Relaxed structures from a DFT study of interstitial Mo in SiC (F-43m)

They can include metastable forms and reference structures, such as a clean host or a free molecule. Learned potentials proposed many of the starting structures, and made any amorphous part.

A periodic cell (C36MoSi36, charge -1, atomic moments summing to 0.6 μB), relaxed in r2SCAN with forces of up to 0.28 eV/Å left:
73
Lattice="0 -4.3567 8.7134 8.7134 0 4.3567 -4.3567 8.7134 0" pbc="T T T"
C 1.078 1.087 1.1
C -1.084 3.242 1.1
Si 2.179 0.001 2.169
Si 0.002 2.167 2.179
Si -2.167 4.344 2.162
Si 0.025 6.531 2.167
C 1.095 -1.094 3.245
C -1.091 1.034 3.202
C 3.281 1.073 3.249
C 1.129 3.248 3.217
C -1.075 5.44 3.247
C 3.261 5.433 3.274
C 1.104 7.618 3.257
Si -0.004 -0.005 4.345
Si 4.363 -0.018 4.339
Si 2.192 2.162 4.325
Si 0.119 4.401 4.276
Si 4.361 4.356 4.346
Si -2.169 6.539 4.333
Si 8.669 0.02 4.399
Si 6.526 2.176 4.364
Si 2.197 6.546 4.354
C 3.294 -1.126 5.426
C 1.175 1.005 5.409
C 5.435 1.068 5.433
C -0.667 3.26 5.377
C 3.25 3.258 5.413
C -3.314 5.522 5.415
C 1.127 5.463 5.434
C 5.444 5.426 5.452
C 3.248 7.61 5.454
Mo -2.02 2.366 6.331
Si -0.026 -2.149 6.54
Si 2.209 -0.06 6.522
Si 6.513 -0.044 6.509
Si 4.319 2.157 6.486
Si 2.203 4.357 6.524
Si 0.017 6.514 6.514
Si 4.356 6.533 6.529
Si 0.274 2.104 6.576
Si -2.364 4.59 6.675
C 5.392 3.271 7.536
C 1.103 -1.115 7.628
C 5.437 -1.12 7.602
C 3.258 1.06 7.6
C 3.283 5.437 7.616
C -1.008 0.996 7.702
C 1.18 3.271 7.666
C -1.075 5.485 7.651
C -3.373 3.303 7.771
Si 6.355 2.025 8.472
Si 2.17 -2.188 8.735
Si 6.533 -2.193 8.689
Si 4.32 -0.06 8.686
Si 0.028 -0.034 8.738
Si 2.215 2.158 8.731
Si 0.012 4.345 8.692
Si 4.378 4.344 8.716
Si -2.166 2.184 8.807
C 5.449 -3.27 9.789
C 3.259 -1.12 9.794
C 7.617 -1.099 9.772
C 5.31 0.946 9.769
C 1.119 1.074 9.813
C -1.058 3.28 9.81
C 3.261 3.286 9.798
Si 4.357 -2.191 10.874
Si 6.526 -0.099 10.879
Si 2.211 -0.018 10.873
Si 4.271 2.194 10.882
Si 2.175 4.369 10.887
C 7.604 -3.25 11.984
C 5.429 -1.111 11.992

A periodic cell (C36MoSi36, charge -1, atomic moments summing to 1.8 μB), relaxed in r2SCAN with forces of up to 0.33 eV/Å left:
73
Lattice="0 -4.3567 8.7134 8.7134 0 4.3567 -4.3567 8.7134 0" pbc="T T T"
C 1.097 1.09 1.103
C -1.076 3.24 1.111
Si 2.186 0.003 2.178
Si 0.022 2.164 2.186
Si -2.16 4.35 2.174
Si 0.038 6.532 2.169
C 1.099 -1.093 3.248
C -1.068 1.03 3.207
C 1.135 3.253 3.227
C -1.066 5.451 3.236
C 3.285 1.074 3.254
C 3.246 5.424 3.282
C 1.113 7.62 3.263
Si 0 -0.011 4.345
Si 4.368 -0.012 4.345
Si 2.205 2.169 4.327
Si 0.074 4.381 4.287
Si 4.371 4.363 4.343
Si -2.164 6.532 4.325
Si 8.652 0.048 4.413
Si 6.526 2.182 4.369
Si 2.192 6.539 4.362
C -0.875 3.219 5.233
C 3.291 -1.122 5.424
C 1.154 1.03 5.403
C 5.443 1.073 5.444
C 3.272 3.261 5.424
C 1.116 5.443 5.431
C -3.296 5.5 5.405
C 5.442 5.428 5.466
C 3.246 7.612 5.463
Si -0.014 -2.17 6.538
Si 2.2 -0.048 6.516
Si 6.518 -0.034 6.525
Si 0.198 2.126 6.531
Si 4.341 2.162 6.512
Mo -2.137 2.325 6.499
Si 2.204 4.36 6.519
Si 0.02 6.512 6.51
Si 4.355 6.534 6.538
Si -2.304 4.591 6.651
C 1.116 -1.126 7.621
C 5.442 -1.12 7.599
C 3.257 1.063 7.592
C 1.141 3.27 7.623
C 5.427 3.269 7.575
C 3.279 5.433 7.617
C -1.053 5.484 7.646
C -0.983 0.951 7.698
C -3.424 3.369 7.733
Si 6.519 2.124 8.519
Si 2.184 -2.196 8.726
Si 6.533 -2.197 8.691
Si 0.049 -0.052 8.743
Si 4.331 -0.05 8.672
Si 2.193 2.155 8.699
Si 0.009 4.344 8.685
Si 4.372 4.346 8.708
Si -2.124 2.141 8.847
C 5.351 0.97 9.715
C 5.446 -3.274 9.787
C 3.267 -1.113 9.792
C 7.624 -1.108 9.775
C 1.128 1.072 9.809
C -1.05 3.281 9.823
C 3.239 3.283 9.778
Si 4.357 -2.193 10.875
Si 6.535 -0.104 10.887
Si 2.21 -0.021 10.877
Si 4.21 2.163 10.872
Si 2.175 4.375 10.887
C 7.597 -3.243 11.985
C 5.429 -1.113 11.987

A periodic cell (C36MoSi36), relaxed in r2SCAN with forces of up to 0.35 eV/Å left:
73
Lattice="0 -4.3567 8.7134 8.7134 0 4.3567 -4.3567 8.7134 0" pbc="T T T"
C 1.082 1.087 1.102
C -1.088 3.237 1.108
Si 2.18 -0.001 2.174
Si 0.005 2.164 2.18
Si -2.172 4.341 2.168
Si 0.03 6.539 2.16
C -1.086 1.027 3.2
C 1.138 3.249 3.215
C -1.076 5.447 3.24
C 1.096 -1.097 3.253
C 3.28 1.07 3.252
C 3.266 5.433 3.273
C 1.108 7.617 3.259
Si 0.144 4.434 4.239
Si -0.004 -0.007 4.346
Si 4.363 -0.02 4.341
Si 2.2 2.164 4.324
Si 4.363 4.353 4.347
Si -2.171 6.533 4.34
Si 8.667 0.02 4.405
Si 6.524 2.172 4.367
Si 2.204 6.545 4.352
C -0.763 3.322 5.286
C 3.291 -1.127 5.429
C 1.166 1.021 5.414
C 5.435 1.065 5.436
C 3.256 3.257 5.414
C -3.313 5.507 5.428
C 1.132 5.46 5.435
C 5.447 5.427 5.453
C 3.252 7.605 5.455
Mo -1.967 2.421 6.284
Si -0.03 -2.155 6.541
Si 2.209 -0.059 6.522
Si 6.516 -0.049 6.506
Si 4.319 2.156 6.489
Si 2.209 4.356 6.521
Si 0.016 6.514 6.516
Si 4.357 6.53 6.533
Si 0.258 2.05 6.631
Si -2.36 4.596 6.703
C 1.097 -1.11 7.628
C 5.44 -1.121 7.602
C 3.26 1.059 7.601
C 5.395 3.26 7.55
C 3.282 5.435 7.618
C -1.047 0.986 7.709
C 1.171 3.266 7.652
C -1.074 5.491 7.658
C -3.377 3.295 7.765
Si 6.366 2.005 8.465
Si 2.171 -2.181 8.739
Si 6.534 -2.195 8.692
Si 4.32 -0.062 8.687
Si 0.017 -0.045 8.749
Si 2.219 2.16 8.727
Si 0.013 4.347 8.694
Si 4.372 4.345 8.714
Si -2.172 2.19 8.805
C 5.451 -3.273 9.791
C 3.264 -1.118 9.797
C 7.616 -1.097 9.777
C 5.317 0.957 9.776
C 1.118 1.074 9.804
C -1.06 3.278 9.807
C 3.268 3.282 9.8
Si 4.357 -2.195 10.877
Si 6.523 -0.098 10.876
Si 2.218 -0.015 10.869
Si 4.276 2.192 10.888
Si 2.18 4.367 10.888
C 7.605 -3.254 11.988
C 5.432 -1.112 11.989

A periodic cell (C36MoSi36, charge +1, atomic moments summing to 0.6 μB), relaxed in r2SCAN with forces of up to 0.49 eV/Å left:
73
Lattice="0 -4.3567 8.7134 8.7134 0 4.3567 -4.3567 8.7134 0" pbc="T T T"
C 1.084 1.084 1.099
C -1.091 3.247 1.093
Si 2.179 0 2.179
Si 0.006 2.167 2.171
Si -2.17 4.338 2.174
Si 0.024 6.534 2.167
C -1.077 1.021 3.191
C 1.137 3.246 3.213
C 1.101 -1.101 3.257
C 3.284 1.067 3.251
C -1.075 5.432 3.252
C 3.252 5.423 3.28
C 1.105 7.613 3.261
Si 0.005 -0.01 4.343
Si 4.363 -0.022 4.343
Si 2.21 2.162 4.317
Si 4.362 4.347 4.349
Si 0.153 4.425 4.252
Si -2.166 6.527 4.343
Si 8.662 0.026 4.408
Si 6.521 2.166 4.366
Si 2.199 6.545 4.359
C -0.69 3.285 5.339
C 3.294 -1.132 5.432
C 1.179 1.019 5.409
C 5.436 1.064 5.439
C 3.26 3.258 5.415
C -3.314 5.497 5.428
C 1.135 5.46 5.444
C 5.446 5.424 5.457
C 3.259 7.601 5.452
Mo -2.008 2.455 6.257
Si -0.034 -2.157 6.539
Si 2.217 -0.06 6.52
Si 6.52 -0.055 6.501
Si 4.318 2.153 6.49
Si 2.217 4.361 6.525
Si 0.02 6.515 6.52
Si 4.359 6.529 6.539
Si 0.29 2.09 6.591
Si -2.364 4.632 6.735
C 1.091 -1.103 7.622
C 5.447 -1.12 7.605
C 3.26 1.06 7.606
C 5.394 3.258 7.56
C 3.286 5.435 7.622
C -1.067 1.03 7.66
C -3.378 3.295 7.742
C 1.176 3.275 7.659
C -1.068 5.501 7.672
Si 6.355 1.971 8.436
Si 2.169 -2.171 8.745
Si 6.535 -2.198 8.692
Si 4.317 -0.066 8.678
Si 0.012 -0.033 8.733
Si 2.215 2.16 8.726
Si 4.363 4.344 8.715
Si 0.015 4.351 8.703
Si -2.173 2.18 8.816
C 5.452 -3.272 9.793
C 3.264 -1.111 9.799
C 7.617 -1.092 9.776
C 5.322 0.966 9.778
C 1.107 1.077 9.797
C -1.067 3.275 9.807
C 3.259 3.278 9.804
Si 4.356 -2.198 10.877
Si 6.521 -0.105 10.878
Si 2.207 -0.019 10.864
Si 4.232 2.174 10.899
Si 2.171 4.367 10.891
C 7.605 -3.258 11.986
C 5.433 -1.114 11.986

A periodic cell (C36MoSi36, charge -1, net moment 1 μB), relaxed in HSE06 with forces of up to 0.21 eV/Å left:
73
Lattice="0 -4.3567 8.7134 8.7134 0 4.3567 -4.3567 8.7134 0" pbc="T T T"
C 1.078 1.086 1.099
C -1.085 3.244 1.098
Si 2.178 0.001 2.168
Si 0 2.167 2.177
Si -2.169 4.344 2.162
Si 0.025 6.531 2.167
C 1.093 -1.091 3.247
C -1.094 1.037 3.205
C 3.281 1.073 3.248
C 1.127 3.247 3.217
C -1.076 5.441 3.247
C 3.261 5.433 3.273
C 1.105 7.619 3.257
Si -0.007 -0.002 4.348
Si 4.362 -0.017 4.339
Si 2.191 2.162 4.325
Si 0.118 4.402 4.277
Si 4.361 4.356 4.346
Si -2.171 6.54 4.333
Si 8.67 0.019 4.396
Si 6.525 2.176 4.364
Si 2.198 6.545 4.354
C 3.296 -1.127 5.425
C 1.177 1.003 5.41
C 5.434 1.068 5.434
C -0.669 3.256 5.388
C 3.25 3.257 5.412
C -3.314 5.523 5.416
C 1.128 5.462 5.436
C 5.444 5.428 5.451
C 3.249 7.61 5.454
Mo -2.013 2.366 6.33
Si -0.027 -2.149 6.538
Si 2.211 -0.063 6.521
Si 6.514 -0.043 6.51
Si 4.317 2.158 6.486
Si 2.205 4.356 6.525
Si 0.016 6.513 6.516
Si 4.357 6.533 6.531
Si 0.277 2.101 6.579
Si -2.361 4.579 6.668
C 5.39 3.27 7.534
C 1.101 -1.115 7.626
C 5.438 -1.12 7.603
C 3.258 1.06 7.6
C 3.285 5.436 7.618
C -1.078 5.483 7.649
C -1.016 1.002 7.696
C 1.183 3.27 7.668
C -3.367 3.299 7.765
Si 6.354 2.031 8.482
Si 2.17 -2.188 8.733
Si 6.534 -2.194 8.69
Si 4.322 -0.057 8.688
Si 0.025 -0.032 8.735
Si 2.217 2.158 8.732
Si 0.009 4.342 8.69
Si 4.381 4.341 8.718
Si -2.166 2.185 8.805
C 5.447 -3.271 9.787
C 3.258 -1.119 9.793
C 7.615 -1.098 9.773
C 5.316 0.953 9.775
C 1.118 1.075 9.811
C -1.059 3.279 9.811
C 3.262 3.286 9.8
Si 4.357 -2.191 10.873
Si 6.524 -0.098 10.878
Si 2.209 -0.018 10.873
Si 4.275 2.195 10.883
Si 2.175 4.369 10.886
C 7.604 -3.251 11.983
C 5.429 -1.111 11.991

A periodic cell (C36MoSi36, charge -1, net moment 1 μB), relaxed in DD-RSH-CAM with forces of up to 0.23 eV/Å left:
73
Lattice="0 -4.3567 8.7134 8.7134 0 4.3567 -4.3567 8.7134 0" pbc="T T T"
C 1.079 1.085 1.098
C -1.085 3.245 1.097
Si 2.178 0.001 2.168
Si 0.001 2.167 2.175
Si -2.168 4.344 2.162
Si 0.025 6.532 2.167
C 1.093 -1.091 3.247
C -1.092 1.036 3.203
C 3.281 1.073 3.248
C 1.126 3.247 3.218
C -1.076 5.44 3.247
C 3.26 5.432 3.274
C 1.105 7.618 3.257
Si -0.006 -0.002 4.348
Si 4.362 -0.017 4.339
Si 2.191 2.162 4.325
Si 0.118 4.402 4.277
Si 4.361 4.356 4.346
Si -2.17 6.54 4.333
Si 8.672 0.018 4.396
Si 6.526 2.175 4.364
Si 2.197 6.545 4.354
C 3.296 -1.127 5.426
C 1.176 1.004 5.41
C 5.435 1.068 5.434
C -0.677 3.258 5.386
C 3.25 3.257 5.412
C -3.313 5.521 5.416
C 1.127 5.462 5.437
C 5.444 5.427 5.452
C 3.25 7.609 5.453
Mo -2.016 2.365 6.33
Si -0.026 -2.15 6.538
Si 2.211 -0.062 6.521
Si 6.515 -0.044 6.509
Si 4.319 2.158 6.486
Si 2.205 4.356 6.525
Si 0.017 6.515 6.516
Si 4.357 6.533 6.531
Si 0.274 2.102 6.578
Si -2.358 4.581 6.67
C 5.392 3.269 7.536
C 1.101 -1.114 7.626
C 5.439 -1.119 7.603
C 3.259 1.06 7.601
C 3.286 5.435 7.619
C -1.076 5.485 7.65
C -1.019 1.003 7.696
C 1.181 3.27 7.666
C -3.366 3.297 7.764
Si 6.356 2.028 8.479
Si 2.17 -2.187 8.733
Si 6.534 -2.194 8.69
Si 4.323 -0.056 8.688
Si 0.025 -0.031 8.733
Si 2.217 2.159 8.731
Si 0.01 4.343 8.69
Si 4.382 4.34 8.719
Si -2.166 2.185 8.807
C 5.447 -3.271 9.788
C 3.259 -1.118 9.793
C 7.616 -1.098 9.773
C 5.316 0.954 9.777
C 1.117 1.075 9.81
C -1.059 3.279 9.811
C 3.262 3.285 9.8
Si 4.356 -2.191 10.873
Si 6.525 -0.099 10.878
Si 2.208 -0.018 10.873
Si 4.272 2.194 10.884
Si 2.175 4.369 10.886
C 7.605 -3.252 11.982
C 5.429 -1.112 11.991

A periodic cell (C36MoSi36, charge -1, atomic moments summing to 0.5 μB), relaxed in HSE06 with forces of up to 0.21 eV/Å left:
73
Lattice="0 -4.3567 8.7134 8.7134 0 4.3567 -4.3567 8.7134 0" pbc="T T T"
C 1.078 1.086 1.099
C -1.085 3.244 1.098
Si 2.178 0.001 2.168
Si 0 2.167 2.176
Si -2.169 4.344 2.162
Si 0.025 6.531 2.167
C 1.093 -1.091 3.247
C -1.094 1.037 3.204
C 3.281 1.073 3.248
C 1.127 3.247 3.217
C -1.076 5.44 3.247
C 3.261 5.433 3.274
C 1.105 7.618 3.257
Si -0.007 -0.002 4.349
Si 4.362 -0.017 4.339
Si 2.191 2.162 4.325
Si 0.119 4.402 4.277
Si 4.361 4.356 4.346
Si -2.17 6.54 4.333
Si 8.67 0.018 4.396
Si 6.526 2.176 4.364
Si 2.198 6.545 4.354
C 3.296 -1.127 5.426
C 1.178 1.003 5.41
C 5.434 1.068 5.434
C -0.669 3.257 5.387
C 3.25 3.257 5.412
C -3.314 5.523 5.416
C 1.128 5.462 5.436
C 5.444 5.428 5.452
C 3.249 7.61 5.454
Mo -2.012 2.367 6.329
Si -0.027 -2.149 6.538
Si 2.211 -0.063 6.521
Si 6.514 -0.043 6.51
Si 4.317 2.158 6.486
Si 2.205 4.356 6.524
Si 0.017 6.513 6.516
Si 4.357 6.533 6.531
Si 0.278 2.101 6.579
Si -2.361 4.581 6.669
C 5.391 3.269 7.534
C 1.101 -1.115 7.626
C 5.438 -1.119 7.603
C 3.258 1.06 7.601
C 3.285 5.436 7.618
C -1.077 5.483 7.649
C -1.016 1.002 7.696
C 1.183 3.27 7.668
C -3.368 3.299 7.765
Si 6.354 2.03 8.48
Si 2.17 -2.188 8.733
Si 6.534 -2.194 8.69
Si 4.322 -0.057 8.688
Si 0.025 -0.032 8.735
Si 2.217 2.159 8.732
Si 0.01 4.342 8.69
Si 4.381 4.341 8.718
Si -2.166 2.185 8.806
C 5.447 -3.271 9.787
C 3.258 -1.119 9.793
C 7.615 -1.098 9.773
C 5.315 0.953 9.775
C 1.118 1.074 9.811
C -1.059 3.279 9.811
C 3.262 3.286 9.8
Si 4.356 -2.191 10.873
Si 6.524 -0.098 10.877
Si 2.209 -0.018 10.873
Si 4.274 2.194 10.884
Si 2.175 4.369 10.886
C 7.604 -3.251 11.983
C 5.429 -1.111 11.991

A periodic cell (C36MoSi36, charge -1, atomic moments summing to 0.5 μB), relaxed in DD-RSH-CAM with forces of up to 0.19 eV/Å left:
73
Lattice="0 -4.3567 8.7134 8.7134 0 4.3567 -4.3567 8.7134 0" pbc="T T T"
C 1.078 1.085 1.098
C -1.085 3.244 1.097
Si 2.178 0.001 2.169
Si 0.001 2.167 2.176
Si -2.169 4.344 2.162
Si 0.025 6.532 2.167
C 1.093 -1.091 3.247
C -1.093 1.036 3.203
C 3.28 1.073 3.248
C 1.126 3.247 3.218
C -1.076 5.44 3.247
C 3.26 5.432 3.273
C 1.105 7.618 3.257
Si -0.007 -0.002 4.349
Si 4.362 -0.017 4.339
Si 2.191 2.162 4.325
Si 0.118 4.402 4.278
Si 4.361 4.355 4.346
Si -2.171 6.54 4.334
Si 8.671 0.018 4.396
Si 6.526 2.175 4.364
Si 2.197 6.545 4.354
C 3.296 -1.127 5.426
C 1.177 1.004 5.411
C 5.435 1.068 5.434
C -0.673 3.259 5.387
C 3.25 3.257 5.412
C -3.313 5.522 5.417
C 1.128 5.463 5.437
C 5.444 5.427 5.452
C 3.25 7.609 5.453
Mo -2.013 2.368 6.328
Si -0.026 -2.15 6.538
Si 2.211 -0.062 6.521
Si 6.515 -0.044 6.509
Si 4.318 2.158 6.486
Si 2.205 4.356 6.525
Si 0.017 6.514 6.516
Si 4.357 6.533 6.531
Si 0.276 2.102 6.579
Si -2.359 4.581 6.671
C 5.391 3.269 7.535
C 1.101 -1.114 7.626
C 5.439 -1.119 7.603
C 3.259 1.06 7.601
C 3.286 5.435 7.618
C -1.077 5.485 7.649
C -1.018 1.002 7.697
C 1.183 3.27 7.667
C -3.366 3.298 7.765
Si 6.354 2.028 8.479
Si 2.17 -2.187 8.733
Si 6.534 -2.194 8.69
Si 4.323 -0.056 8.689
Si 0.025 -0.031 8.734
Si 2.217 2.159 8.732
Si 0.01 4.343 8.69
Si 4.382 4.34 8.719
Si -2.166 2.185 8.808
C 5.447 -3.271 9.788
C 3.258 -1.118 9.793
C 7.615 -1.099 9.772
C 5.314 0.953 9.777
C 1.117 1.075 9.81
C -1.059 3.28 9.811
C 3.262 3.285 9.8
Si 4.356 -2.191 10.873
Si 6.525 -0.1 10.877
Si 2.208 -0.018 10.873
Si 4.272 2.194 10.884
Si 2.175 4.369 10.885
C 7.605 -3.252 11.982
C 5.429 -1.112 11.991
